| Crystal | Symmetry | Case | Theory | Calculated energy gap [eV] | measured |
|---|---|---|---|---|---|
| rock-salt LiH | - | -1.5% strain applied along the [110] axis | GW (G0W0@PBE) | 4.7 | - |
| TaVCrC | P$\bar{3}$m1, no. 164 | pressure: 12 GPa | DFT (PBE) | 0.0 | - |
| cubic perovskite PbSnO$_3$ | Pm$\bar{3}$m, no. 221 | pressure: 7.5 GPa | GW (G0W0@PBE) | 3.3 | PbSnO3 (Fd-3m) at ambient pressure: band gap 2.8 eV (powder, UV-vis diffuse reflectance) |
| yavapaiite-type BaSnP$_2$O$_8$ | - | - | HSEsol | 5.7 | optical gap 3.65 eV (UV absorption edge, UV-Vis absorption) |
| InBSbAs | P3m1, no. 156 | - | HSE06 hybrid DFT | 0.0 | - |
| Nb$_3$CrN$_4$ | Imm2, no. 44 | - | DFT (PBEsol) | 0.0 | - |
| AlSb | F$\bar{4}$3m, no. 216 | - | GW (G0W0@PBE) | 1.8 | band gap 1.6 eV (300 K) |
| Cd2SnGeO6 | R3 | -0.5% biaxial strain in the (0001) plane | HSE06@PBE | 2.1 | - |
| Zn$_2$In$_2$O$_5$ | P6$_3$/mmc, no. 194 | +3% biaxial strain parallel to (0001), zero out-of-plane strain | DFT (PBEsol) | 0.6 | Zn2In2O5 (phase not stated): band gap 2.8 eV (n-type conducting) |
| MgCdAsCl | P3m1, no. 156 | in the MgZnAsCl lattice | SCAN | 0.0 | - |
| Ga$_2$PSb | P$\bar{4}$m2, no. 115 | - | GW (G0W0@PBE) | 0.7 | - |
| Sn2Ge2SeTe3 | Cm | - | HSE06@PBE | 0.6 | - |
| LuSi | Cmcm, no. 63 | - | r2SCAN+D4 | 0.0 | band gap 0 eV (metallic, no gap) |
| WSSe | - | 2D sheet | revPBE | 1.6 | - |
| BaCaHf$_2$O$_6$ | Pm, no. 6 | +1.5% strain applied along the [010] axis | HSE06@PBE | 5.3 | - |
| CuPt-ordered InGaSb$_2$ | - | pressure: 1.5 GPa | DFT (PBE) | 0.0 | Ga0.5In0.5Sb (alloy, F-43m) at ambient pressure: band gap 0.34 eV |